First-principles data

Ir₃RuO₈ [Immm] by LDA => electronic DOS in a window of about ±0.4 eV centered on the Fermi energy 0.468 states/eV per atom
LiAlS₂ [I4̄2d] by HSE06 => lowest zone-center optical phonon frequency (negative if imaginary) 138.3 1/cm
MgLa₂TiO₆ [R3̄] by r2SCAN => cell volume per atom 12.1 A^3/atom; vs experiment: MgLa2TiO6 (P21/c): volume = 12.10 Å³/atom (diffraction)
Au₅Al₃ [Cmmm] by r²SCAN+SOC => electronic DOS in a window of about ±0.2 eV centered on the Fermi energy 0.212 states/eV per atom
C4H4TlI3N2 [P-1] by HSEsol+SOC => calculated minimum direct energy gap 2.693 eV
Fe₃CoS₆ [R3̄] by PBEsol => cell volume per atom 13.7 A^3/atom
Ba2CN2Cl2 [C2/m] by PBEsol => bulk modulus K 40 GPa
MnNbZn₆ [P4/mmm] by SevenNet-l3i5 (machine-learned potential) => lowest zone-center optical phonon frequency (negative if imaginary) 76.84 1/cm
ordered Mg₀.₅Zn₀.₅O [C2/m], at p = 8 GPa by PBEsol => cell volume per atom 9.2 A^3/atom
Na₆CdSn₂ [C2/m] by revTPSS => cell volume per atom 29.2 A^3/atom
C₆Br₄O₆Ru₂ [C2/m] by PBE0 => calculated minimum direct energy gap 4.330 eV
K₂ZnCl₂Br₂ [I4/mmm] by vdW-DF-cx => hole eff. mass (directional harmonic avg.) 1.748 m_0